{"formula": "trigonal ordered In0.5Ga0.5N", "sg": "P3m1, #156", "xc": "PBE0@PBE", "calculated direct band gap [eV]": 1.653, "observed": "In0.5Ga0.5N (alloy, wurtzite, P63mc): band gap 1.75 eV (film, 295 K, optical absorption)"}
{"formula": "β-gallium(III) nitride", "case": "+0.8% strain applied along the [001] axis", "xc": "LDA", "calculated band gap [eV]": 1.78, "observed": "unstrained GaN (zincblende, F-43m): band gap 3.3 eV (0 K)"}